Simulation summary

| crystal | space group | case | experimental value | theory | remark | result |
|---|---|---|---|---|---|---|
| Al4AgCoRu3 | Fmm2 | (001)-plane biaxial strain: +3.6% | - | r2SCAN meta-GGA | - | spin polarization near the Fermi level -14.03 %; largest local spin magnetic moment μ_spin 2.108 μ_B; E(ε) − E(0) 22.64 meV/atom; half-trace of the in-plane stress tensor (compression negative) 7.323 GPa |
| A-type Gd2O3 | - | (10-10)-plane biaxial strain: +1.5% | unstrained Gd2O3 (Ia-3): volume = 15.70 Å³/atom (diffraction) | DFT (PBEsol) | - | cell volume per atom 14 Å³ per atom |
| ordered In0.2Al0.4Ga0.4P0.6As0.4 | Cm | - | - | DFT (PBEsol) | - | theoretical VBM–CBM gap 1.3 eV |
| WCu6Ti5 | Cmmm | - | - | HSE06 hybrid DFT | - | DOS near E_F (about ±0.4 eV) 0.680 states/eV per atom |
| ordered Ga0.2Al0.8N | I-4 | +2% uniaxial strain parallel to [110] | - | HSE06 hybrid DFT | - | theoretical VBM–CBM gap 4.5 eV |
| GeSi5 | P-3m1 | +2% axial strain along [0001] at fixed cross-section | - | CHGNet 0.3.0 (machine-learned potential) | - | E(ε) − E(0) 2.375 meV/atom; stress along the uniaxial loading direction (positive for tension) 1.665 GPa |
| Au6CrHf | P4/mmm | - | - | MACE-MPA-0 (machine-learned potential) | not the ground state | elastic stiffness c44 35.88 GPa; Voigt-Reuss-Hill Poisson ratio ν_VRH 0.411; longitudinal sound velocity v_l (polycrystalline) 3.179 km/s; aggregate shear-wave velocity V_S 1.234 km/s; θ_D^el 158.3 K |
| C4Cl3CoO4Ge | R3 | at 0.5 GPa | - | r²SCAN+rVV10 | - | electron effective mass 2.20 m₀ |